revPBE predicts that AlCl₄Cu (Cmmm, #65) has a theoretical minimum direct band gap of 1.412 eV. As measured, AlCl4Cu (P-42c) has an optical gap of 4.3 eV (powder, diffuse reflectance edge). PBE predicts that Al₄As₃Sb (R3m, #160) (under biaxial strain of +2% in the (0001) plane, other dimensions fixed) has an avg. NN distance r_NN of 2.526 angstrom, a shortest Sb nearest-neighbour distance of 2.641 angstrom and a longest Sb bond length in the first coordination shell of 2.703 angstrom. SCAN gives AgCu₄Pt (Cm, #8) a D(E) averaged from about 0.2 eV below to about 0.2 eV above E_F of 0.307 states/eV per atom. LDA gives AlCu₂InO₄ (Imm2, #44) a m_e* of 0.53 mₑ.